Computed values

formula  space group  system  method  remark  volume [A^3/atom]  lab value
CoAl  Cm  -  LDA  doubtful  11.4  -
AlWMo2  P2/m  biaxial ε_∥ = +1.6%, (100) plane  PET-OMat-S (machine-learned potential)  -  16.0  -
KLi2AsO4  I-42m  -  SevenNet-l3i5 (machine-learned potential)  -  13.1  -
Pb3CGe2  I-4m2  -  PBEsol  -  26.6  -
dinickel germanide  P63/mmc  at p = 1.5 GPa  MACE-MPA-0 (machine-learned potential)  -  11.8  -
ordered Nb0.5Ta0.5S0.5Te1.5  P3m1  -  rev-vdW-DF2  -  24.9  -
In2NP  Pmc21  -  PBE+D4  -  20.4  -
Pb2TiNbO6  P4/mmm  -1.5% biaxial strain in the (001) plane  MACE-MPA-0 (machine-learned potential)  -  13.1  -
Ti2CO  R-3m  -  PBE  -  10.1  -
In2SbBi  P4mm  biaxial ε_∥ = +2.4%, (110) plane  LDA  -  29.1  -
In2GaAlSe6  P-6m2  -  revPBE+D3(BJ)  -  24.2  -
1T-SnSe2  P-3m1  -  r2SCAN+rVV10  -  26.3  volume = 25.73 Å³/atom (diffraction)